Simulation summary

the RPA on the volume (on r2SCAN's orbitals) gives orthorhombic-I hafnium(IV) oxide (space group Pbca) a V$_{RPA}$ of 10.93 Å^3/atom. Experiment gives it a volume of 11.04 Å³/atom (diffraction).
the RPA on the volume (on r2SCAN's orbitals) gives MgCO3·5H2O (space group P1) a V$_{RPA}$ of 8.58 Å^3/atom.